Simulation summary

compound & symmetry & case & theory & result & measured \\
\hline
Ti2RuIr & Fm-3m, cubic & - & SevenNet-l3i5 (machine-learned potential) & ΔE_f -0.82 eV per atom & - \\
SnAsSe3 & - & 2D sheet, two monolayers stacked with a 180° twist, selenium above selenium & r2SCAN & density of electronic states g(E) within roughly 0.2 eV on either side of the Fermi level 0.483 states/eV per atom & - \\
Cr8InGa & P4/n & 2 + 2 superlattice & PBEsol & reflectance (589 nm) 63.06 %; refractive index n (λ = 589 nm) 4.672; refractive index n (λ = 193 nm) 1.630; extinction coefficient at 193 nm 2.231 & - \\
L12 TiIr3 & - & - & SevenNet-l3i5 (machine-learned potential) & volume per atom 14.6 Å³/atom & volume = 14.36 Å³/atom (diffraction) \\
SnPbBi2O4Cl2 & Amm2, orthorhombic & - & LAK & ΔE_f -1.54 eV per atom & - \\
CaCdSi2O6 & P4/mmm, tetragonal & 2/2 superlattice & HSE06 & ΔE_f -2.40 eV per atom & - \\
Co2Al2Ge & P-3m1, trigonal & - & r2SCAN & density of electronic states g(E) within roughly 0.4 eV on either side of the Fermi level 0.589 states/eV per atom & - \\
Nb2Co2SiGe & P21/m, monoclinic & 2/2 superlattice & r2SCAN & calculated band-gap energy 0.00 eV & - \\